DFT results

CHGNet 0.3.0 (machine-learned potential) gives the titanium vanadium niobium oxide TiV2NbO8 [Cmmm, #65] (remark: without LO-TO splitting) a highest zone-center phonon frequency of 672 cm⁻¹. DFT (PBEsol) predicts that HfGeN2 [P4/mmm, #123] (remark: without LO-TO splitting) has a highest zone-center phonon frequency of 451 cm⁻¹. GFN1-xTB (tight binding) gives omega-phase titanium (remark: without LO-TO splitting) a highest zone-center phonon frequency of 281 cm⁻¹. MACE-MPA-0+D3(BJ) (machine-learned potential) predicts that magnesium metasilicate [Ibam, #72] (remark: without LO-TO splitting) has a highest zone-center phonon frequency of 1093 cm⁻¹. In the lab, MgSiO3 (R-3) shows a highest zone-centre phonon of 802 cm⁻¹ (powder, 293 K, Raman spectroscopy). SevenNet-l3i5 (machine-learned potential) predicts that the barium hafnium titanium selenide Ba2HfTiSe6 [P-3m1, #164] (remark: without LO-TO splitting) has a highest zone-center phonon frequency of 242 cm⁻¹. DFT (PBEsol) gives NaSnFBr2 [P4/mmm] (remark: without LO-TO splitting) a highest zone-center phonon frequency of 217 cm⁻¹. PET-OMat-S (machine-learned potential) gives the hafnium vanadium sulfide HfVS4 [Pc, #7] (remark: without LO-TO splitting) a highest zone-center phonon frequency of 365 cm⁻¹. PET-OMat-S (machine-learned potential) gives CuGaSSe [Cc, #9] (+1.5% (001) biaxial strain, out-of-plane dimension fixed) (remark: without LO-TO splitting) a highest zone-center phonon frequency of 304 cm⁻¹. PET-OMat-S (machine-learned potential) gives Ta2Nb3C5 [P-6m2] (remark: without LO-TO splitting) a highest zone-center phonon frequency of 645 cm⁻¹. DFT (PBE) gives the La-Ga compound LaGa2 [P6/mmm, #191] (remark: without LO-TO splitting) a highest zone-center phonon frequency of 228 cm⁻¹. PET-OMat-S (machine-learned potential) predicts that the calcium cobalt fluoride CaCoF4 [Cmmm, #65] (remark: without LO-TO splitting) has a highest zone-center phonon frequency of 455 cm⁻¹. DFT (PBE) gives HZO [Cmmm, #65] (remark: without LO-TO splitting) a highest zone-center phonon frequency of 763 cm⁻¹. DFT (PBE) predicts that alpha-Ga2O3 [R-3c] (remark: without LO-TO splitting) has a highest zone-center phonon frequency of 643 cm⁻¹. In the lab, Ga2O3 (corundum, R-3c) shows a highest zone-centre phonon of 686.7 cm⁻¹ (film, Raman scattering). MACE-MPA-0 (machine-learned potential) predicts that Li2Pd3SN8 [R-3m, #166] (remark: without LO-TO splitting) has a highest zone-center phonon frequency of 521 cm⁻¹. PET-OMAD-S (machine-learned potential) gives CuPt-ordered InGaP2 (remark: without LO-TO splitting) a highest zone-center phonon frequency of 345 cm⁻¹. In the lab, InGaP2 (alloy, F-43m) shows a highest zone-centre phonon of 372 cm⁻¹ (infrared transmission). DFT (PBEsol) predicts that WC-type MoN [P-6m2] (remark: without LO-TO splitting) has a highest zone-center phonon frequency of 508 cm⁻¹. MACE-MPA-0 (machine-learned potential) predicts that VCo3GeSi3 [R3, #146] (remark: without LO-TO splitting) has a highest zone-center phonon frequency of 397 cm⁻¹. rev-vdW-DF2 gives Al2PSb [P-4m2, #115] (-1.2% uniaxial strain parallel to [100]) (remark: without LO-TO splitting) a highest zone-center phonon frequency of 380 cm⁻¹. r2SCAN meta-GGA predicts that C15 HfW2 (remark: without LO-TO splitting) has a highest zone-center phonon frequency of 267 cm⁻¹. PBE+rVV10L predicts that HgHF [F-43m] (remark: without LO-TO splitting) has a highest zone-center phonon frequency of 228 cm⁻¹. MACE-MPA-0 (machine-learned potential) gives the copper zinc oxide CuZnO2 [P3m1, #156] (remark: without LO-TO splitting) a highest zone-center phonon frequency of 498 cm⁻¹. optB88-vdW predicts that rhombohedral Bi2Se3 [R-3m] (at 6 GPa) (remark: without LO-TO splitting) has a highest zone-center phonon frequency of 193 cm⁻¹. When Bi2Se3 (R-3m) at ambient pressure is measured, the highest zone-centre phonon is 180 cm⁻¹ (bulk A1g(2) mode, cooled in He-flow cryostat, Raman scattering). DFT (PBEsol) gives SrPbZrTiO6 [Pmm2] (remark: without LO-TO splitting) a highest zone-center phonon frequency of 786 cm⁻¹. EAM (force field) gives Cu2AuAl [Fm-3m] (at 5 GPa) (remark: without LO-TO splitting) a highest zone-center phonon frequency of 269 cm⁻¹.